Calculated properties

HSE06 on r2SCAN geometries predicts that a Ga atom (bonded to 4 O; 3.81 Å from the defect) at an O vacancy (charge 0; the missing O was bonded to 1 In and 2 Ga; nearest metals Ga at 1.5 Å, Ga at 1.7 Å, In at 2.4 Å, In at 3.2 Å and Ga at 3.6 Å) in a-InGaZnO4 obtained at a quenching rate of 3 K ps⁻¹ (remark: such values missed their lab check; a learned potential made the glass) has a ⁷¹Ga quadrupole coupling constant (C_Q) of 27.8 MHz.
unimolecular rate theory on PBE0-D3(BJ) predicts that gaseous Hacac (10 Pa in 100 Pa of N2, Hacac: acetylacetone (enol)) (remark: the same calculation in ωB97M-V missed its lab check on main-group rates; faster routes may be missing) has a common logarithm of the upper bound to the total one-step unimolecular thermal decomposition rate in s⁻¹ at 100 °C of -33.4, a common logarithm of the upper bound to the total one-step unimolecular thermal decomposition rate in s⁻¹ at 200 °C of -22.4, a common logarithm of the upper bound to the total one-step unimolecular thermal decomposition rate in s⁻¹ at 300 °C of -15.3, a common logarithm of the upper bound to the total one-step unimolecular thermal decomposition rate in s⁻¹ at 400 °C of -10.2 and a lower bound on the temperature at which the total one-step unimolecular decomposition rate reaches 0.01 s⁻¹ of 670 °C.
HSE06 predicts that a Si dangling bond (backed by three Si) near the interface of HfO2 on Si(001) (0.7 Å into the Si from interface 2, the lower (001) face of Si against HfO2, total charge +1, reaction: Si-H + H in a bond of the channel → bare Si + H2) (remark: one path at one site in one model; this method missed its lab check) has an initial-state energy relative to the isolated neutral dangling bond, gas-phase H2 and a hole at the Si valence-band maximum of -0.41 eV, a transition-state energy relative to the isolated neutral dangling bond, gas-phase H2 and a hole at the Si valence-band maximum of 0.50 eV and an energy of the final state with respect to the bare neutral dangling bond, a free H2 molecule and a hole at the silicon valence band maximum of 0.07 eV.
scalar-relativistic r2SCAN gives the Be–Ar pair (neutral atoms, isolated) (μ < 0 if Ar is δ−, lowest-energy electronic solution found) a dipole moment at a separation of 3.5 Å of 0.25 D.
HSE06 predicts that a C vacancy near the interface of SiO2 on 4H-SiC(11-20) (6.8 Å into the 4H-SiC from interface 2, at a site bonded to 4 Si) (remark: one site in one model; this method missed its lab check) has an isotropic Si-29 hyperfine coupling constant of the atom with the largest spin density, charge state +1 of -120.7 MHz.
r2SCAN on r2SCAN+rVV10 geometries predicts that a surface O atom (bonded to 2 Hf, and to W of the adsorbate; level with the adsorbate-free surface's top heavy atom) beside intact adsorbed WF6 on clean monoclinic HfO2(-111) surface (surface coverage 0.76 nm⁻²) (remark: at best metastable, as a reacted form is lower) has a Bader atomic charge q(O) in the electronic ground state of -1.13 e and a final-state partial charge on O from Bader analysis, including the charge of the core hole of -0.72 e.
RPBE//rev-vdW-DF2 gives the (001) surface plane of orthorhombic iridium monosilicide (IrSi) (space group Pnma) (outer planes as cut: Ir/Ir/Si/Si at depths of 0.0/0.6/1.4/2.3 Å, axes: 5.6 × 3.3 × 6.3 Å) (remark: not checked against measurements) a work function φ of 4.65 eV. As measured, IrSi (Pnma) has a work function of 5.08 eV (photoemission in UHV).
PBEsol gives wurtzite AlN (stress-free, uniform polarization reversal through the layered hexagonal structure) (remark: not checked against measurements) a ΔEsw (switching barrier) of 194.5 meV per formula unit.
detailed balance with unit sticking on RPBE//rev-vdW-DF2 predicts that AlCl on the (110) surface of tungsten (remark: the same calculation in rev-vdW-DF2 missed its lab check on binding energies) has a base-10 logarithm of the desorption rate constant in s⁻¹ at 200 °C of -10.4, a base-10 logarithm of the desorption rate constant in s⁻¹ at 300 °C of -5.9 and a base-10 logarithm of the desorption rate constant in s⁻¹ at 400 °C of -2.8.
rev-vdW-DF2//r2SCAN+rVV10 predicts that the reaction H* + H* → H2(g) (recombinative desorption) at an atom of a step's edge and a top atom bonded to it (Si-H and C-H) on H-covered 4H-SiC(000-1) surface with steps one bilayer high (surface cell area 2.62 nm²) (remark: r2SCAN+rVV10 missed its lab check on barriers) has an activation energy of 3.31 eV and an activation energy of the reverse reaction starting from the adsorbed products of 0.63 eV.
ωB97M-V//r2SCAN+rVV10 with a CCSD(T) cluster correction predicts that the reaction O-H* + SiH3(NMe2) → O-SiH3* + HNMe2 (first ligand exchange) on amorphous SiO2 with 4.1 OH per nm² (1.45 nm² cell) (remark: r2SCAN+rVV10 missed its lab check on barriers; a lower path may exist; one patch of a glass that a learned potential made) has an Ea (relative to the adsorbed state) of 0.19 eV, an apparent barrier referenced to separated reactants of -0.61 eV, an activation energy of the reverse reaction starting from the adsorbed products of 0.64 eV and an overall kinetic barrier for reaction and desorption (largest cumulative climb between any state and a later one) of 0.63 eV.
ωB97M-V//ωB97X-D3(BJ) predicts that gaseous AlCl(SMe) (name: chloro(methanethiolato)aluminium) (remark: not checked against measurements) has a vertical IP of 8.05 eV, an adiabatic ionization energy of 7.14 eV, an EA_v of 1.61 eV, an adiabatic electron affinity of 2.18 eV and a vertical detachment energy of the anion of 2.55 eV.
ωB97M-V//ωB97X-D3(BJ) predicts that gaseous VH (name: vanadium monohydride) has a multiplicity of the most stable spin state of 5.
PBEsol predicts that Y on Ta's site in theta-TaN (space group P-6m2) (remark: not checked against measurements) has a formation energy relative to the unstrained crystal at -1.5% hydrostatic volume strain of 185 meV, a formation energy relative to the unstrained crystal at +1.5% hydrostatic volume strain of -187 meV, a change in defect formation energy at -2% biaxial strain in the (001) plane of 466 meV, a change in defect formation energy at +2% biaxial strain in the (001) plane of -485 meV, a formation energy relative to the unstrained crystal at -1% strain under [100] uniaxial stress of 82 meV and a formation energy relative to the unstrained crystal at +1% strain under [100] uniaxial stress of -86 meV.
RPBE//rev-vdW-DF2 gives the CH3CCH adsorbate on a Sc/Si-terminated ScSi(010) slab (bulk axes c < a < b) (remark: the same calculation in rev-vdW-DF2 missed its lab check on binding energies) a free energy of adsorption with harmonic vibrational contributions at 200 °C and 10 Pa of 0.35 eV, a free energy of adsorption with harmonic vibrational contributions at 300 °C and 10 Pa of 0.62 eV and a free energy of adsorption with harmonic vibrational contributions at 400 °C and 10 Pa of 0.89 eV.
r2SCAN with HSE06 band edges + a polaron self-interaction correction predicts that an indium substitutional on silicon (InSi) in beta-silicon nitride (optimal growth conditions for doping, In at 0 eV and Si at -1.6 eV on a chemical-potential scale where the pure elements are 0) (remark: not converged with the cell's size; not checked against measurements) has an E_f(q = 0, EF = E_VBM) of 4.23 eV.
r2SCAN+rVV10//rev-vdW-DF2 predicts that the surface reaction CH2CCH* + O* ⟶ CHCCH* + OH* on the Mo(110) slab (remark: the same calculation in rev-vdW-DF2 missed its lab check) has an activation barrier with respect to the separately adsorbed reactants of 1.55 eV.
r2SCAN+rVV10 gives the reaction [C2H6N]* + Ru(chd)(CO)3 → [C2H6N]Ru(chd)(CO)2* + CO (Ru(chd)(CO)3 = tricarbonyl(1,3-cyclohexadiene)ruthenium) at a full inhibitor layer of bis(dimethylamino)dimethylsilane (bound by SiMe2(NMe2)2 → SiC4H12N* + C2H6N*; 1.1 per nm²) on bare TiN(100) slab (1.78 nm² surface unit cell) (remark: not checked against measurements; a spectator ligand has slipped on or left its metal; from a constrained structure, not a true saddle; its electronic state is in doubt; the true top may be higher) a transition-state energy referenced to the reactants at infinite separation of 1.45 eV and an activation energy Ea referenced to the adsorbed state of 2.42 eV.
ωB97M-V//ωB97X-D3(BJ) predicts that the gas-phase dissociation PMe2(SMe)⁻ → PMe2 + SMe⁻ (remark: not checked against measurements; the ion is at best metastable) has a dissociation energy at 0 K of 0.55 eV.
r2SCAN + T-matrix and Boltzmann transport predicts that a silicon substitutional on indium (SiIn) in indium arsenide (InAs) (charge state +1, free-carrier scattering neglected, defect concentration 1 × 10²⁰ cm⁻³) (remark: this method missed its lab check on dopants that give free carriers; the defect's scattering is probably a little low; the host's gap nearly or wholly closes in this functional) has a κL (300 K, defect IFC perturbation only) of 19.1 W m⁻¹ K⁻¹.
ωB97M-V/SMD//B3LYP-D4 predicts that the aqueous cleavage of the Si-Si bond of SiH(OH)-SiH2 in the ring SiH(OH)(SiH2)4 (a cluster model of amorphous silicon) by HF2⁻ (1 M etchant, 3 more waters treated explicitly, associative channel) (remark: this method missed its lab check) has a G(product complex) − G(separated reactants) at 25 °C of -115.2 kJ/mol.
RPBE//rev-vdW-DF2 gives the reaction chain-C6* → CCCC* + C2* on Rh(211) (chain-C6: a chain of bare carbon atoms) (remark: not checked against measurements) a ΔE of reaction with adsorbates at infinite separation of -0.72 eV.
RPBE gives an ordered alloy with In on 1 of 6 Ga sites in gallium nitride (GaN) (space group P6_3mc) (wurtzite-type, uncharged Ga5InN6 cell in space group P31m, [0001] tensile loading with all other stresses relaxed to zero) (remark: not checked against measurements; earlier instabilities weren't tested) an ideal tensile strength (first maximum of the true stress) of 23.4 GPa, an engineering tensile strain at peak stress of 11.6 % and a relative change in ideal tensile strength (ITS) compared with the undoped material of -10.6 %.
ωB97M-V//ωB97X-D3(BJ) predicts that gaseous SbCl (name: antimony monochloride) has a contribution of antimony 5p atomic orbitals to the molecular orbital that loses an electron on vertical ionization of 87 %, a contribution of chlorine 3p atomic orbitals to the molecular orbital that loses an electron on vertical ionization of 11 % and a root-mean-square (RMS) radius of the orbital from which the electron is removed in vertical ionization of 1.8 Å.
r2SCAN predicts that calcium-doped tetragonal HfO2 (space group P42/nmc) with Ca on 6.25% of its cation sites and compensating vacancies on 3.12% of its O sites (in-plane cell vectors of the polar phase's (111) plane scaled by 0% biaxial strain, own orientation of lowest energy, one special quasi-random Hf30Ca2O62 cell) (remark: not checked against measurements; the tetragonal cell is distorted, and is tetragonal only on average) has a smallest pseudocubic lattice constant of 5.105 Å, a median of the three pseudocubic lattice parameters of 5.131 Å and a longest pseudocubic lattice parameter of 5.163 Å.
HSE06 on r2SCAN geometries gives an O atom (bonded to 2 In and 1 Ga; 3.34 Å from the defect) at an O vacancy (charge 0; the missing O was bonded to 2 In and 1 Ga; nearest metals In at 1.6 Å, In at 1.8 Å, In at 2.7 Å, Ga at 2.8 Å and Ga at 3.4 Å) in In-Ga-Zn oxide (amorphous, 2:1:1 metal atomic ratio) (remark: such values missed their lab check; a learned potential made the glass) a C_Q (e²qQ/h) of ¹⁷O of 6.28 MHz.
HSE06-D3(BJ)//r2SCAN+rVV10 predicts that butanal adsorbed on H-passivated Si(100)-2×1 with each dimer atom bonded to one H (1.18 nm² surface unit cell) (remark: not checked against measurements) has a molecular adsorption energy, E(surface + molecule) − E(surface) − E(molecule) of -0.40 eV.
ωB97M(2)//PBE0-D3(BJ) gives the gas-phase reaction TaO(OH)3 → TaO(OH)2 + OH (remark: not checked against measurements) a bond-breaking enthalpy at 298 K of 528.9 kJ/mol.
r2SCAN gives Mo substituting for Si at the (211) twin boundary in C11b MoSi2 (most stable site, one antisite atom per 0.85 nm²) a smallest Mo-Si interatomic spacing involving the antisite atom of 2.61 Å, a distance from the Mo antisite atom to the nearest other Mo atom of 2.64 Å, a Bader charge on the Mo antisite atom of 0.43 e, a local magnetic moment (Hirshfeld) on the Mo antisite atom of 0.00 Bohr magnetons and a Voronoi volume at the Mo antisite site of 15.3 Å³.
HSE06 (relaxed in HSE06) predicts that interstitial O in amorphous In-Ga-Zn oxide (In:Ga:Zn = 3:1:1) (at a site where it rests at charge 0 as a peroxide ion, with O bonded to In at 2.16 Å, In at 2.26 Å, In at 2.42 Å, and O bonded to In at 2.23 Å, In at 2.30 Å, In at 2.35 Å, Fermi level at the conduction band minimum, against ½O2) (remark: a learned potential made the glass; not checked against measurements, and a related check on crystals missed; one site in one model) has an E^f (q = 0) of 0.68 eV, an E^f (q = -1) of 0.66 eV and an E^f (q = -2) of -0.19 eV.
r2SCAN+rVV10 predicts that wurtzite Al0.75Sc0.25N with Zr on 6.25% of the cation sites and compensating vacancies on 2.08% of the cation sites ((0001) film at 0% biaxial strain, one quasi-random Al32Sc12Zr3N48 cell) has a mean Z* of N normal to the c axis of -2.76 e and a mean BEC of N along c of -2.97 e.
LAK on r2SCAN geometries gives an O atom (bonded to 2 In and 1 Ga; 3.36 Å from the defect) at an O vacancy holding one H (charge +1; as H on metal; the missing O was bonded to 3 In; nearest metals In at 2.1 Å, In at 2.1 Å, In at 2.6 Å, In at 3.3 Å and Zn at 3.5 Å) in amorphous In-Ga-Zn oxide (In:Ga:Zn = 2:1:2) (remark: such values missed their lab check; a learned potential made the glass; the sign means little, as η is near 1) a C_Q (e²qQ/h) of ¹⁷O of 3.27 MHz.